First-principles data

tetragonal GaAgMg₂Se₄ (I-42m, #121) by HSE → calculated electronic band gap 2.49 eV
rhombohedral ordered Mg₀.₇₅Zn₀.₂₅O (R-3m, #166), -0.5% uniaxial strain along [0001] by PET-OMat-S (machine-learned potential) → energy relative to the unstrained structure 0.230 meV atom⁻¹, σ (uniaxial, tension positive) -1.488 GPa
c-BAs, +3% uniaxial strain along [001] by r²SCAN+D3(BJ)-ATM → energy relative to the unstrained structure 10.13 meV atom⁻¹, σ (uniaxial, tension positive) 8.034 GPa
orthorhombic AgPt₂Ir (Pmmm, #47), on the lattice of IrPt2Cu by DFT-LDA → density of states within about 0.2 eV of the Fermi energy 1.115 states/eV per atom, mean Fermi velocity ⟨vF⟩ 2.843 10⁵ m/s
rhombohedral SbN₉ (R-3, #148), at 4 GPa by PET-OMat-S+D3(BJ) (machine-learned potential) → lowest zone-center optical phonon frequency (negative if imaginary) 72.99 cm^-1
trigonal SnGeSi₄ (P3m1, #156), at 8 GPa by r²SCAN → atomic volume 20.9 Å³ per atom
cubic RuCa₂H₆ (Fm-3m, #225) by optB88-vdW → electron band mass 0.71 m_e
antiperovskite Mg3NAs (Pm-3m) by GGA-PBEsol → lowest zone-center optical phonon frequency (negative if imaginary) 140.4 cm^-1
ScGa2AlN4 (P-42m) by PBEsol on HSE06 bands + spin-orbit coupling → electron mobility averaged over all directions at 300 K 964.7 cm² V⁻¹ s⁻¹, μn (⊥ c, T = 300 K) 1017 cm² V⁻¹ s⁻¹, electron mobility (∥ c, 300 K) 860.0 cm² V⁻¹ s⁻¹, μn (∥ strain plane, avg., 300 K) 938.5 cm² V⁻¹ s⁻¹, electron mobility perpendicular to the strained plane at 300 K 1017 cm² V⁻¹ s⁻¹
trigonal Mg₅SrP₄ (P-3m1, #164) by r²SCAN → electron band mass 0.47 m_e
cubic Co₃HfB (Pm-3m, #221) by HSE → ν_VRH 0.285, isotropic aggregate VP 6.088 km s⁻¹, speed of sound (shear waves, polycrystal) 3.336 km s⁻¹, Debye temperature derived from elastic moduli 497.7 K
tetragonal Ni₂IrNb₂Ta (I4/mmm, #139) by r²SCAN → ΔHf -0.27 eV atom⁻¹
trigonal Ce₂O₂Te (P-3m1, #164) by HSE (remark: doubtful) → calculated electronic band gap 1.83 eV [experiment: Ce2O2Te (I4/mmm): optical gap = 2.1 eV (roughly, at an unstated temperature, from a diffuse-reflectance Tauc plot, on a powder)]
tetragonal ZnCuY₂As₂O₂ (P-4m2, #115), +1.6% biaxial strain in the (110) plane by r²SCAN → atomic volume 17.2 Å³ per atom
tetragonal Ga₂SSe₂ (I4₁md, #109) by r²SCAN → atomic volume 27.7 Å³ per atom
trigonal IrSF (P3m1, #156), at 6 GPa by r²SCAN+D3(BJ) (remark: without LO-TO splitting) → ω_max(Γ) 488 cm^-1